## Mo1 S7 Se1 Ta3 (space group P3m1)
DFT-LDA results
calculated band gap: 0.00 eV

## SC16 aluminum arsenide
GFN1-xTB (tight binding) results
Vickers hardness (empirical estimate): 5.327 GPa
longitudinal speed of sound in a polycrystal: 5.108 km/s
transverse speed of sound in a polycrystal: 2.843 km/s
elastic Debye temperature: 350.9 K
measured: AlAs (F-43m): Knoop hardness = 5 GPa, longitudinal speed of sound = 5.7 km/s (approximate, derived from GaAs/AlAs superlattice line frequencies with elastic model, along growth axis, Raman folded acoustic phonons); AlAs (sphalerite, F-43m): Debye temperature = 417 K

## Al1 Ga1 O3, two-dimensional crystal
PBEsol+SOC results
remark: doubtful
electron affinity: 6.93 eV

## Ge2 Hf3 (space group P4/mbm), (110) plane strained biaxially by -3%
GGA-PBEsol results
density of states within about 0.2 eV of the Fermi level: 0.651 states/eV per atom
energy relative to the unstrained cell: 28.62 meV/atom
mean in-plane stress, positive in tension: -8.590 GPa

## C1 N2 Zr3 (space group C2/m)
LAK results
density of states within about 0.4 eV of the Fermi level: 0.264 states/eV per atom

## cubic perovskite cesium tin bromide, under uniaxial strain of -2% in the [110] direction
GGA-PBE results
remark: without LO-TO splitting
top optical phonon: 43 cm-1

## manganese metagermanate ilmenite, (0001) plane strained biaxially by +1.6%
GGA-PBE results
largest spin moment on one atom: 4.772 μB
measured: MnGeO3 (R-3): ordered moment = 4.6 μB (for Mn, at 4.2 K, by neutron diffraction, on a powder)

## B1 In1 P2 (space group P-4m2), (001) plane strained biaxially by +3%
SevenNet-0 (machine-learned potential) results
volume: 18.0 Å³/atom

## SiGe9 (space group Imm2)
HSEsol results
remark: doubtful: the step to a band edge, which was taken from another method's bands, may not hold here
calculated band gap: 0.83 eV

## Al1 Bi2 N3 (space group P-3m1), P = 3 GPa
GGA-PBEsol results
volume: 13.8 Å³/atom

## Co1 Fe7 (space group P2/m)
MACE-MPA-0 (machine-learned potential) results
energy of formation: -0.01 eV/atom

## Pb2 Se6 Sn1 Zr1 (space group Cm), under +1.5% shear between [100] and [010]
PBE0@PBE results
calculated band gap: 2.04 eV

## B1 Nb1 O4 (space group I41/amd)
LDA (VWN) results
calculated band gap: 2.68 eV

## Nb2W3 (space group Fmmm), +3% biaxial strain in the (001) plane
AM05 results
density of states within about 0.2 eV of the Fermi level: 0.548 states/eV per atom
energy relative to the unstrained cell: 33.06 meV/atom
mean in-plane stress, positive in tension: 10.38 GPa

## In2Ga2SSe3 (space group P3m1), +1.2% biaxial strain in the (0001) plane
PBE+D3(BJ) results
hole mass (harmonic mean over directions): 0.324 m_e
energy relative to the unstrained cell: 1.916 meV/atom
mean in-plane stress, positive in tension: 1.036 GPa

## sodium lanthanum titanate (space group Amm2), in the NaLaHf2O6 lattice
r²SCAN results
calculated band gap: 2.74 eV

## rock-salt germanium telluride
PET-MAD-S 1.6 (machine-learned potential) results
volume: 26.6 Å³/atom
measured: volume = 27.16 Å³/atom (diffraction)

## Al2PAs (space group R3m), +2.25% biaxial strain in the (11-20) plane
GGA-PBEsol results
lattice constant a: 3.995 Å
lattice constant c: 19.75 Å
density: 2.970 g/cm³
mean distance to the nearest neighbour: 2.418 Å
shortest distance from As to its first shell of neighbours: 2.448 Å
longest distance from As to its first shell of neighbours: 2.497 Å

## 6H-silicon carbide (space group P63mc), (0001) plane strained biaxially by +1.6%
GGA-PBE results
lattice constant a: 3.149 Å
lattice constant c: 15.16 Å
density: 3.067 g/cm³
mean distance to the nearest neighbour: 1.906 Å
shortest distance from C to its first shell of neighbours: 1.904 Å
longest distance from C to its first shell of neighbours: 1.923 Å
measured: unstrained SiC (6H, P63mc): a = 3.07 Å (300 K), density = 3.211 g/cm³ (theoretical full density)

## γ′-NiFe3N
GGA-PBEsol results
volume: 10.4 Å³/atom

## ordered Na0.5Li0.5LaHf2O6 (space group P1)
MACE-MPA-0 (machine-learned potential) results
volume: 13.3 Å³/atom

## Fe3Ge (space group Pm-3m), -1.5% uniaxial strain along [110]
GGA-PBE results
calculated band gap: 0.00 eV

## L21 Co2FeAl, under uniaxial strain of +0.5% in the [001] direction
GGA-PBE results
net moment: 1.25 μB/atom
measured: unstrained Co2FeAl (Fm-3m): saturation moment per atom = 1.32 μB (low temperature compared to Tc, SQUID magnetometry)

## Hf1 Se8 Sn3 (space group Cmmm), P = 2 GPa
GGA-PBEsol results
calculated band gap: 0.00 eV

## Pt1 W1 (space group P4/nmm)
DFT-LDA results
lowest optical phonon at the zone centre (negative if imaginary): 51.73 cm⁻¹

## Ge1 Si2 (space group Cm)
GFN1-xTB (tight binding) results
remark: doubtful: the gap is so narrow that the bands may be inverted
hole mass (harmonic mean over directions): 0.266 m_e

## WS2, sheet, +0.5% biaxial strain in its plane
GFN1-xTB (tight binding) results
energy relative to the unstrained cell: 0.639 meV/atom
mean in-plane stress, positive in tension: 0.682 N/m

## Al4 Cu3 Pt1 (space group P4/mmm)
LAK results
remark: doubtful: it includes the strain energy of another functional's geometry
energy of formation: -0.37 eV/atom

## Cl1 P1 W1, two-dimensional crystal
r²SCAN results
remark: doubtful
electron affinity: 5.57 eV

## La2 O6 S1 (space group C2/c), (010) plane strained biaxially by +0.8%
CHGNet 0.3.0 (machine-learned potential) results
volume: 14.0 Å³/atom

## cubic zinc telluride, +1.5% (110) biaxial strain, out-of-plane dimension fixed
HSE06@PBE results
calculated band gap: 2.00 eV
measured: unstrained ZnTe (F-43m): band gap = 2.3 eV (bulk)

## Ge1 Si2 Ti2 Zr1 (space group Cmmm), P = 15 GPa
r²SCAN results
volume: 14.6 Å³/atom